Calculated properties

With GGA-PBE, we obtain for Zn2InGaO5 in P63/mmc (+3% biaxial strain in the (0001) plane) a strain normal to the (0001) plane of -2.711 %.

With GGA-PBEsol, we obtain for LiMgPdAu in F-43m a density of states within about 0.2 eV of the Fermi level of 0.332 states/eV per atom, a mean Fermi velocity of 8.591 10⁵ m/s, an elastic constant C11 of 94.21 GPa, an elastic constant C12 of 96.82 GPa and an elastic constant C44 of 56.15 GPa.

Calculations on gamma-titanium aluminide in P4/mmm, No. 123 with r²SCAN (remark: without LO-TO splitting) yield a highest zone-center phonon of 316 cm⁻¹.

With r²SCAN, we obtain for hexagonal titanium cobalt silicide TiCoSi in P-62m, No. 189 (biaxially strained by +1% in the (0001) plane, cell otherwise fixed) a density of states within about 0.2 eV of the Fermi level of 0.683 states/eV per atom, an energy relative to the unstrained cell of 3.586 meV/atom and a mean in-plane stress, positive in tension of 4.373 GPa.

With GGA-PBEsol, we obtain for monoclinic ordered Ge1.5Si1.5N4 in Cc, No. 9 a lattice constant a of 8.031 Å, a lattice constant b of 13.84 Å, a lattice constant c of 5.778 Å, a density of 4.284 g/cm³, a mean distance to the nearest neighbour of 1.769 Å and a β of the conventional cell of 90.12 °.

Calculations on rhombohedral GaAl3As3Sb in R3m, No. 160 with r²SCAN yield an elastic constant C13 of 33.47 GPa, an elastic constant C33 of 142.9 GPa, an elastic constant C44 of 35.81 GPa, a Poisson's ratio (Hill average) of 0.249, a Vickers hardness (empirical estimate) of 6.215 GPa and a longitudinal speed of sound in a polycrystal of 5.404 km/s.

Calculations on hexagonal close-packed palladium with GGA-PBEsol yield a density of states within about 0.2 eV of the Fermi level of 2.399 states/eV per atom and a mean Fermi velocity of 2.403 10⁵ m/s.

Calculations on Zn2SeTe in P2 with HSE06@PBE yield a computed band gap of 1.29 eV. As measured, ZnSe0.5Te0.5 (alloy, F-43m) has a band gap of 2.12 eV.

With rVV10, we obtain for α-platinum dioxide in P-3m1, No. 164 (biaxial ε∥ = +3.6%, (0001) plane) a lowest optical phonon at the zone centre (negative if imaginary) of 455.5 cm⁻¹.

Calculations on Ge3Hf3N8 in P-6 (+1% biaxial strain in the (0001) plane) with GGA-PBEsol yield a strain normal to the (0001) plane of -0.601 %.

With WC, we obtain for Mn6AgZnN2 in P4/mmm a magnetic moment of 0.97 μB per atom.

With r2SCAN+rVV10, we obtain for Cu3Au-type Ni3Pt (remark: doubtful) a mean Fermi velocity of 2.702 10⁵ m/s.

With rigid-ion Morse (force field), we obtain for hexagonal silica in P6422, No. 181 (biaxially strained by +4.5% in the (0001) plane, cell otherwise fixed) (remark: without LO-TO splitting) a highest zone-center phonon of 952 cm⁻¹. Measurements on unstrained SiO2 (P42/mnm) find a highest zone-centre phonon of 966.2 cm⁻¹ (Raman).

Calculations on Co6AgNi in P-6m2 with LDA (VWN) yield a density of states within about 0.2 eV of the Fermi level of 0.880 states/eV per atom, a spin polarisation near the Fermi level of -65.37 % and a largest spin moment on one atom of 1.701 μB.

With GGA-PBEsol, we obtain for Sc2BiAlO6 in P-6m2 a formation energy of -2.59 eV per atom.

With GGA-PBE, we obtain for Al4AsP3 in P-43m (+1.5% biaxial strain in the (111) plane) a lowest optical phonon at the zone centre (negative if imaginary) of 123.6 cm⁻¹.